How well do first-principles methods describe NaH3ZnO3 (P42bc)?

Lattice constant a: measured: 10.839 Å (190 K); 10.831 Å (X-ray structure analysis) | calculated: hybrid DFT (HSE06) 10.79 Å
Lattice constant c: measured: 5.308 Å (190 K) | calculated: hybrid DFT (HSE06) 5.409 Å